Computed values

With GGA-PBEsol, we obtain for rhombohedral ZrTa<sub>3</sub>CrN<sub>5</sub> (R3m, No. 160) a volume of 10 Å³ per atom.
With TASK, we obtain for tetragonal Pb<sub>4</sub>SnSe<sub>3</sub>Te<sub>2</sub> (I4mm, No. 107) a calculated band gap of 1.1 eV.
With HSE06+D3(BJ), we obtain for monoclinic C<sub>38</sub>H<sub>22</sub> (P2<sub>1</sub>/c, No. 14) (pressure: 2 GPa) (remark: doubtful: the cell isn't fully relaxed) a mean electron mass of 2.50 electron masses.
With N12, we obtain for monoclinic Ag<sub>5</sub>Zn<sub>3</sub> (P2/m, No. 10) a density of states within about 0.2 eV of the Fermi level of 0.243 states/eV per atom.
With GGA-PBEsol, we obtain for hexagonal TaW<sub>4</sub>CrN<sub>6</sub> (P-6m2, No. 187) a volume of 10 Å³ per atom.
Calculations on triclinic C<sub>10</sub>H<sub>12</sub>O<sub>8</sub> (P-1, No. 2) (pressure: 4.5 GPa) with r2SCAN+D3(BJ) yield a volume of 8 Å³ per atom. In experiments on C10H12O8 (P-1) at ambient pressure, the volume is 9.75 Å³/atom (110 K, diffraction).
With GGA-PBEsol, we obtain for LiNbO2 (P63/mmc) (-3% uniaxial strain along [1-100]) a calculated smallest direct gap of 1.470 eV.
Calculations on tetragonal FeRh<sub>4</sub>ZnSn<sub>2</sub> (P4/mmm, No. 123) with GGA-PBEsol (remark: not the ground state) yield a density of 10.85 g/cm³, a mean distance to the nearest neighbour of 2.681 Å, a lattice constant a of 4.172 Å, a lattice constant c of 6.773 Å and a mean distance from the Sn site to its 8 nearest neighbours of 2.687 Å.